{"compound": "ScBiSe3", "space_group": "P21/m", "method": "PBEsol", "cell volume per atom [Å³/atom]": 27.0}
{"compound": "SbAsN2O2", "space_group": "P1", "method": "r2SCAN", "cell volume per atom [Å³/atom]": 17.3}
{"compound": "CsKGeF6", "space_group": "C2", "method": "r2SCAN", "cell volume per atom [Å³/atom]": 20.9}
{"compound": "VMo4", "space_group": "C2/m", "method": "PBEsol", "cell volume per atom [Å³/atom]": 14.8}
{"compound": "AuIn", "space_group": "P63/mmc", "method": "r2SCAN", "cell volume per atom [Å³/atom]": 22.3}
{"compound": "YAu3", "space_group": "Pmmn", "method": "r2SCAN", "cell volume per atom [Å³/atom]": 19.8}
{"compound": "La2PdN2", "space_group": "I4/mmm", "method": "N12", "cell volume per atom [Å³/atom]": 17.4}
{"compound": "ordered Sr3As0.5P0.5Sb", "space_group": "Pmm2", "method": "PET-MAD-S 1.6+D3(BJ) (machine-learned potential)", "cell volume per atom [Å³/atom]": 34.3}
{"compound": "ordered Pb2SnSTe1.5Se0.5", "space_group": "Amm2", "method": "HSE06", "cell volume per atom [Å³/atom]": 31.3}
{"compound": "ordered Hf0.5Zr0.5W2", "space_group": "F-43m", "method": "MS-B86bl", "cell volume per atom [Å³/atom]": 18.2}
{"compound": "GaAl2N3", "space_group": "Cc", "method": "HSE06", "cell volume per atom [Å³/atom]": 10.7}
{"compound": "CaOCl", "space_group": "C2/m", "method": "r2SCAN+D3(BJ)-ATM", "cell volume per atom [Å³/atom]": 19.4}
{"compound": "MnVCrWO8", "space_group": "Cmm2", "method": "r2SCAN", "cell volume per atom [Å³/atom]": 10.4}
{"compound": "ScAuGa", "space_group": "Pnma", "method": "PET-MAD-S 1.6 (machine-learned potential)", "cell volume per atom [Å³/atom]": 18.2}
{"compound": "Ta2ReMn", "space_group": "Pmma", "method": "BEEF-vdW", "cell volume per atom [Å³/atom]": 15.5}
{"compound": "HfCo2Ga5", "space_group": "I4/mmm", "method": "PBEsol", "cell volume per atom [Å³/atom]": 14.0}
{"compound": "Ni2PdSi4", "space_group": "Cm", "method": "PBEsol", "cell volume per atom [Å³/atom]": 13.5}
{"compound": "SiBiTe3", "space_group": "P-31m", "method": "LDA", "cell volume per atom [Å³/atom]": 31.6}
{"compound": "Zr2FeSi2", "space_group": "C2/m", "method": "r2SCAN", "cell volume per atom [Å³/atom]": 16.0}
{"compound": "Zr2Mn3Ge4", "space_group": "Fmmm", "method": "PBEsol", "cell volume per atom [Å³/atom]": 15.0}
{"compound": "massicot (PbO)", "method": "HSE06+D3", "cell volume per atom [Å³/atom]": 20.1, "experiment": "volume 19.08 Å³/atom (diffraction)"}
{"compound": "Ni5Ge", "space_group": "Cmmm", "method": "MACE-MPA-0 (machine-learned potential)", "cell volume per atom [Å³/atom]": 11.2}
{"compound": "Au3Sn2Sb2", "space_group": "P-1", "method": "r2SCAN", "cell volume per atom [Å³/atom]": 24.4}
{"compound": "Hf2WAlGa2", "space_group": "C2/m", "method": "HSE06", "cell volume per atom [Å³/atom]": 17.2}
{"compound": "In2AsPS6", "space_group": "Imm2", "method": "r2SCAN", "cell volume per atom [Å³/atom]": 25.5}
{"compound": "Sr2CuSb", "space_group": "I4/mmm", "method": "r2SCAN", "cell volume per atom [Å³/atom]": 30.2}
{"compound": "Mn3Fe6SiGe2", "space_group": "Immm", "method": "PBEsol", "cell volume per atom [Å³/atom]": 10.9}
{"compound": "Ti3WSi4", "space_group": "Pmmm", "method": "MACE-MPA-0 (machine-learned potential)", "cell volume per atom [Å³/atom]": 14.6}
{"compound": "CsRb3Cd4O2Se4", "space_group": "P1", "method": "PBEsol", "cell volume per atom [Å³/atom]": 27.2}
{"compound": "ScCrAs2", "space_group": "R-3m", "method": "r2SCAN", "cell volume per atom [Å³/atom]": 18.5}
{"compound": "Ta2Mo2CN", "space_group": "P-3m1", "method": "r2SCAN", "cell volume per atom [Å³/atom]": 13.1}
{"compound": "Ni4Cu3", "space_group": "I4/mmm", "method": "EAM (force field)", "cell volume per atom [Å³/atom]": 11.4}